{"formula": "monoclinic sodium manganese nickel chloride (Na4MnNiCl8)", "sg": "No. 10", "xc": "HSE", "calculated band gap [eV]": 3.15}
{"formula": "tetragonal intermetallic Li2BaGa2", "sg": "No. 139", "case": "(100) facet, 7.4-Å-thick slab", "xc": "GGA-PBEsol", "surface formation energy [J/m^2]": 0.68}
{"formula": "hexagonal Ba2 Cl2 P1 Rb1", "sg": "No. 187", "case": "(11-20) facet, 4.5-Å-thick slab", "xc": "GGA-PBE", "E_vac − E_CBM [eV]": 1.92}
{"formula": "tetragonal hafnium zirconium titanium nitride (HfZr2Ti2N5)", "sg": "No. 139", "xc": "PET-MAD-S 1.6 (machine-learned potential)", "Hill shear modulus [GPa]": 137.0, "VRH-averaged elastic modulus E [GPa]": 341.5, "elastic constant C11 [GPa]": 405.6, "elastic constant C12 [GPa]": 191.8, "elastic constant C13 [GPa]": 92.07, "elastic constant C33 [GPa]": 459.8}
{"formula": "orthorhombic intermetallic Mg2Cu", "sg": "No. 70", "case": "(010) facet, 8.9-Å-thick slab", "xc": "GGA-PBEsol", "remark": "doubtful", "N(E) within ~0.2 eV of E_F [states/eV per atom]": 0.406}
{"formula": "wurtzite GaAs", "xc": "LDA", "volume [Å³/atom]": 22.3, "experiment": "GaAs (F-43m): volume = 22.59 Å³/atom (diffraction)"}
{"formula": "Ca2PdCd", "sg": "Amm2", "xc": "GGA-PBE", "E_f [eV atom⁻¹]": -0.49}
{"formula": "chalcopyrite CuAlSe2", "case": "(110) facet, 7.9-Å-thick slab", "xc": "GGA-PBEsol", "surface formation energy [J/m^2]": 0.46}
{"formula": "tetragonal strontium hafnium tin oxide (Sr2HfSnO6)", "sg": "No. 87", "xc": "GGA-PBEsol", "remark": "without LO-TO splitting", "maximum zone-center phonon frequency (no LO-TO splitting) [cm^-1]": 794}
{"formula": "tetragonal C1 N1 Nb1 Ti1", "sg": "No. 119", "xc": "RPBE", "N(E) within ~0.4 eV of E_F [states/eV per atom]": 0.346}
{"formula": "FeAs2", "sg": "Pnnm", "case": "(100) surface, 13.1 Å film", "xc": "GGA-PBEsol", "work function Φ [eV]": 4.75}
{"formula": "Li", "sg": "Fm-3m", "case": "(001) surface, 15.1 Å film", "xc": "PET-OMat-S (machine-learned potential)", "surface formation energy [J/m^2]": 0.44}
{"formula": "monoclinic Ge5 Si7", "sg": "No. 8", "xc": "TPSS", "calculated largest energy gap near the Fermi level [eV]": 0.601, "calculated occupied-unoccupied gap [eV]": 0.601}
{"formula": "orthorhombic Cd4 S2 Se1 Te1", "sg": "No. 25", "xc": "r²SCAN", "volume [Å³/atom]": 28.5}
{"formula": "CuNiTe2", "sg": "P-3m1", "case": "(10-10) surface, 3.6 Å film", "xc": "GGA-PBE", "surface formation energy [J/m^2]": 0.39}
{"formula": "trigonal Al3 As1 P2", "sg": "No. 156", "case": "neutral v_As center, 24 atoms/cell", "xc": "PBE0", "calculated occupied-unoccupied gap [eV]": 0.000}
{"formula": "monoclinic Pt3 S1 Se5", "sg": "No. 8", "case": "free-standing 2D crystal, number of layers: 1", "xc": "rev-vdW-DF2", "calculated band gap [eV]": 1.36}
{"formula": "zinc-blende BP", "sg": "F-43m", "case": "(110) surface, 11.3 Å film", "xc": "GGA-PBE", "mean nearest-neighbour (NN) spacing [Å]": 1.938, "extent of the slab's atomic coordinates along the surface normal [Å]": 9.918, "minimum interatomic distance [Å]": 1.895}
{"formula": "wurtzite AlP", "sg": "P63mc", "xc": "r2SCAN0", "calculated largest energy gap near the Fermi level [eV]": 3.722, "calculated occupied-unoccupied gap [eV]": 3.722, "experiment": "AlP (adamantine, F-43m): band gap = 2.41 eV (300 K)"}
{"formula": "FeCo2Pd3", "sg": "Cm", "xc": "GGA-PBEsol", "remark": "doubtful", "N(E) within ~0.4 eV of E_F [states/eV per atom]": 0.973, "spin polarization near the Fermi level [%]": -66.75}
{"formula": "monoclinic lutetium niobium oxide (LuNbO4)", "sg": "No. 13", "xc": "WC", "calculated largest energy gap near the Fermi level [eV]": 3.280, "calculated occupied-unoccupied gap [eV]": 3.280}
{"formula": "tetragonal lutetium ruthenium silicide (LuRu2Si2)", "sg": "No. 139", "case": "neutral Lu_Ru center, 25 atoms/cell", "xc": "GGA-PBEsol", "N(E) within ~0.4 eV of E_F [states/eV per atom]": 0.521}
{"formula": "nickel silicide (NiSi)", "case": "(010)-oriented slab, ~10 Å thick, outermost Ni replaced by Pt", "xc": "PW91", "N(E) within ~0.2 eV of E_F [states/eV per atom]": 0.281}
{"formula": "trigonal C1 Ge2 Si1", "sg": "No. 156", "case": "neutral Si_i center, 36 atoms/cell", "xc": "r²SCAN", "maximum host-atom displacement [Å]": 2.235}